Calculated properties

crystal & symmetry & case & measured & functional & remark & result \\
\hline
HfZrSe4 & - & neutral Hf vacancy in a sheet, 24-atom cell & - & HSE03 & - & maximum spin magnetic moment on a single atom 0.000 μ_B \\
MnCr2S4 & I41/amd & Cr_Mn⁰ defect, 28-atom cell & - & HSE06 & - & maximum spin magnetic moment on a single atom 4.260 μ_B \\
Cr4GaAlC2 & P-6m2 & P substituting for C, 25% P & - & PBE & doubtful & maximum spin magnetic moment on a single atom 1.380 μ_B \\
spinel CoCr2O4 & Fd-3m & - & - & PBEsol & doubtful: the moment doesn't fit the electron count, so bands are partly filled on this k-mesh & maximum spin magnetic moment on a single atom 2.851 μ_B \\
MnNbO4 & I-4m2 & (100)-oriented surface, 7.9 Å film & - & PBE & - & maximum spin magnetic moment on a single atom 3.149 μ_B \\
O3-type NaCrS2 & R-3m & - & ordered moment 3 μB (O3-type layered, rhombohedral, for Cr, quoted experimental value) & optB88-vdW & - & maximum spin magnetic moment on a single atom 2.966 μ_B \\
Bi2FeAlO6 & R3 & - & - & LAK & - & maximum spin magnetic moment on a single atom 4.131 μ_B \\
LiCu2F5 & Cmcm & - & - & HSE06 & - & maximum spin magnetic moment on a single atom 0.834 μ_B \\
RhCuF8 & Imm2 & (100)-oriented surface, 6.2 Å film & - & PBEsol & - & maximum spin magnetic moment on a single atom 0.911 μ_B \\
VMoO5 & P4/n & - & ordered moment 0.41 μB (for V, 2 K, neutron powder diffraction) & r²SCAN+D3(BJ) & - & maximum spin magnetic moment on a single atom 0.649 μ_B \\
ordered Sc0.8Al0.2N & C2/m & v_Sc⁰ defect (site 1 of 2), 30-atom cell & - & TPSS & - & maximum spin magnetic moment on a single atom 0.187 μ_B \\
Al4Se3S & P3m1 & Fe substituting for Al (site 2 of 4), 1 in 16 & - & PBE+rVV10L+U & - & maximum spin magnetic moment on a single atom 3.682 μ_B \\
Mg2Fe2Cl2I5Br & - & free-standing 2D crystal & - & HSE06 & - & maximum spin magnetic moment on a single atom 3.617 μ_B \\
Co4AlFe3 & Im-3m & - & - & LDA & - & maximum spin magnetic moment on a single atom 2.518 μ_B; formation energy referenced to the Pm-3m phases of CoFe and CoAl 13.79 meV/atom \\
CrAlO2Cl2 & Pmm2 & free-standing 2D crystal, 2 layers & - & PBE & - & maximum spin magnetic moment on a single atom 3.064 μ_B \\
NiNbO4 & P2/c & (001) surface, 7.5 Å film & - & r²SCAN & - & maximum spin magnetic moment on a single atom 0.889 μ_B \\